First-principles data

DFT-PBEsol gives Ti5NbHf2Si8 (Pmm2) a cell volume per atom of 15 Å3/atom. CHGNet 0.3.0 (machine-learned potential) gives ZrCr3N4 (Cmmm) a cell volume per atom of 10 Å3/atom. LAK gives CaF2-type NiSi2 (-2.4% uniaxial strain parallel to [001]) a cell volume per atom of 13 Å3/atom. When unstrained NiSi2 (Fm-3m) is measured, the volume is 13.17 Å³/atom (diffraction). DFT-r2SCAN gives Hg6S2Se3Te (P3m1) (under biaxial strain of +2% in the (0001) plane) a cell volume per atom of 30 Å3/atom.